{"formula": "Hf1 S4 Sn1", "sg": "Pc", "xc": "SevenNet-l3i5 (machine-learned potential)", "volume [Å³ per atom]": 20.9}
{"formula": "layered perovskite Sr₂MoO₄", "sg": "I4/mmm", "xc": "SevenNet-l3i5 (machine-learned potential)", "volume [Å³ per atom]": 15.0}
{"formula": "TiAl", "sg": "P-6m2", "xc": "EAM (force field)", "volume [Å³ per atom]": 17.6}
{"formula": "C2 Hf1 Si1", "sg": "P3m1", "case": "P3m1-ordered, unlike-pair fraction 38%", "xc": "optB88-vdW", "volume [Å³ per atom]": 13.1}
{"formula": "tetragonal WO₃", "sg": "P4/ncc", "xc": "GGA-PBEsol", "volume [Å³ per atom]": 13.6, "experimental value": "volume = 13.74 Å³/atom (diffraction)"}
{"formula": "fluorite-type CoSi₂", "xc": "LDA", "volume [Å³ per atom]": 12.3, "experimental value": "volume = 12.87 Å³/atom (diffraction)"}
{"formula": "S3 Sr2 Zn1", "sg": "Pnma", "xc": "PET-OMAD-S (machine-learned potential)", "volume [Å³ per atom]": 22.8}
{"formula": "ordered In₀.₅Al₁.₅O₃", "sg": "R3", "case": "biaxially strained by +1% in the (0001) plane", "xc": "MACE-MPA-0 (machine-learned potential)", "volume [Å³ per atom]": 9.8}